Crystal & Symmetry & Theory & Mean atomic volume [Å^3/atom] & observed \\
\hline
Th-Ru-In compound ThRuIn$_5$ & P4/mmm & GGA-PBE & 24.4 & - \\
NaCl-type yttrium monotelluride & - & r²SCAN & 29.3 & volume = 28.30 Å³/atom (diffraction) \\